{"compound": "Al4N3P", "space_group": "No. 6", "method": "DFT (PBEsol)", "volume per atom [A^3/atom]": 12.5}
{"compound": "GeKSb", "space_group": "No. 156", "method": "BEEF-vdW", "volume per atom [A^3/atom]": 33.9}
{"compound": "Al2B2GaP5", "space_group": "No. 8", "system": "[010] axis strained uniaxially by +3%", "method": "PET-OMAD-S (machine-learned potential)", "volume per atom [A^3/atom]": 16.6}
{"compound": "B3 OZn", "method": "r2SCAN+D3(BJ)", "volume per atom [A^3/atom]": 11.8, "measured": "OZn (P63mc): volume = 11.90 Å³/atom (293 K, diffraction)"}